Calculated properties

[GGA-PBEsol] HfNbCN (R3m): cell volume per atom = 11 Å³/atom
[DFT-LDA] Bi₂FeAlO₆ (Pmm2), +2% biaxial strain in the (001) plane, other dimensions held (remark: not the ground state): magnetic moment = 0.5 μ_B/atom
[GGA-PBEsol] Ni₃Sn₃Si (Cm): enthalpy of formation = -0.3 eV per atom
[GGA-PBEsol] ordered In₀.₈₇₅Al₀.₁₂₅P₀.₈₇₅As₀.₁₂₅ (Pm), +0.5% biaxial strain in the (001) plane: conduction-band effective mass = 0.05 m0
[PBE+U] Na₄V₂O₇ (C2/m): cell volume per atom = 15 Å³/atom
[PBE0@PBE] AlB₃N₄ (P4̄m2), -3% biaxial strain in the (110) plane: calculated direct gap Eg,dir = 5.240 eV
[GGA-PBEsol] ETO (Pm3̄m), -1.2% biaxial strain in the (110) plane: maximum local spin moment = 6.489 μ_B, strain energy = 4.141 meV/atom, mean in-plane stress σ∥ (positive = tensile) = -4.576 GPa
[SevenNet-0 (machine-learned potential)] Ca₂Cu₃O₄Cl₂ (I4/mmm): arithmetic mean of the Voigt and Reuss shear moduli = 27.62 GPa, polycrystalline Young's modulus (Hill) = 72.59 GPa, elastic constant C11 = 199.8 GPa, elastic constant C12 = 101.7 GPa, elastic constant C13 = 20.50 GPa, elastic constant C33 = 55.05 GPa
[HSEsol] cinnabar-type mercury selenide: calculated direct gap Eg,dir = 1.232 eV [measured: HgSe (F-43m): band gap 0.0 eV (zero-gap material)]
[GGA-PBE] Zr₃VN (Cmcm): cell volume per atom = 17 Å³/atom
[r2SCAN+rVV10] Pt2Se3Te (P3m1) (remark: doubtful: it includes the strain energy of another functional's geometry): enthalpy of formation = -0.4 eV per atom
[MACE-MPA-0 (machine-learned potential)] ZrSnTe (P4/nmm) (remark: without LO-TO splitting): ω_max(Γ) = 181 cm⁻¹
[PET-OMAD-S (machine-learned potential)] HfTaN₂ (P6̄m2), +1.5% uniaxial strain along [0001]: cell volume per atom = 11 Å³/atom
[DFT-LDA] HfSiO4 (P2): calculated direct gap Eg,dir = 4.569 eV
[vdW-DF] cotunnite-type calcium fluoride (remark: without LO-TO splitting): ω_max(Γ) = 411 cm⁻¹ [measured: CaF2 (fluorite, Fm-3m): highest zone-centre phonon 320 cm⁻¹ (Raman spectroscopy)]
[DFT-LDA] In₃Se₂S, sheet: conduction-band effective mass = 0.18 m0
[RPBE] FeCo2Ni2 (I4/mmm): calculated VBM–CBM gap = 0.0 eV
[MACE-MPA-0 (machine-learned potential)] ScCdInO₄ (Imma), +3% uniaxial strain along [100]: cell volume per atom = 14 Å³/atom
[PET-OMAD-S (machine-learned potential)] ordered Hf₀.₅Ti₀.₅Si₀.₅Ge₀.₅ (Pmm2): cell volume per atom = 16 Å³/atom
[r²SCAN] Sc2GeHfO7 (Cm), +2% biaxial strain in the (001) plane: cell volume per atom = 14 Å³/atom
[GGA-PBE] LaNbO4 (I41/a), +1% biaxial strain in the (001) plane: cell volume per atom = 15 Å³/atom [measured: unstrained LaNbO4 (C2/c): volume 13.85 Å³/atom (diffraction)]
[GGA-PBE] Cs2SeBr3I3 (R3m): directional harmonic mean hole mass ⟨1/mh*⟩⁻¹ = 1.053 m0
[SevenNet-l3i5 (machine-learned potential)] PdPt3Ge2Si2 (Pm): cell volume per atom = 16 Å³/atom
[GFN1-xTB (tight binding)] Si₂CGe (Pmm2), +4.5% shear strain between [100] and [001]: calculated VBM–CBM gap = 0.0 eV